tetragonal TaHfSe in P4/nmm was studied in optB86b-vdW, where its calculated energy gap equals 0.00 eV.
Within HSE06 hybrid DFT, tetragonal SrSe$_{3}$ in P$\bar{4}$2$_{1}$m is found to have a calculated energy gap of 1.98 eV.
Within DD-r²SCANH, X2-Sc2SiO5 in C2/c is found to have a calculated energy gap of 7.81 eV.
Within HSE06 hybrid DFT, rhombohedral InRbO$_{2}$ in R$\bar{3}$m is found to have a calculated energy gap of 3.71 eV.
trigonal TlAs$_{3}$O$_{8}$ in P$\bar{3}$ was studied in HSE06 hybrid DFT, where its calculated energy gap equals 3.94 eV.
monoclinic InCs$_{6}$As$_{3}$ in P2$_{1}$/m was studied in HSE06 hybrid DFT, where its calculated energy gap equals 1.25 eV.
Within r²SCANh, rock salt hafnium nitride is found to have a calculated energy gap of 0.00 eV. Experiment gives HfN (Fm-3m) a band gap of 0 eV (a metal, no gap).
Mg4Hg11MoSe16 in Fmm2 was studied in HSE06 hybrid DFT, where its calculated energy gap equals 0.00 eV.
Within evGW0, Mg8Cd4Zn3SnS16 in I-4m2 is found to have a calculated energy gap of 2.28 eV.
cubic BiNiHf in F$\bar{4}$3m (no spin) was studied in r2SCAN meta-GGA, where its calculated energy gap equals 0.00 eV.
Bi2NiO6 in P42/mnm was studied in r²SCAN+U+rVV10, where its calculated energy gap equals 0.10 eV.
Within HSE06 hybrid DFT, tetragonal In$_{7}$CoAs$_{8}$S$_{32}$ in I$\bar{4}$ is found to have a calculated energy gap of 1.67 eV.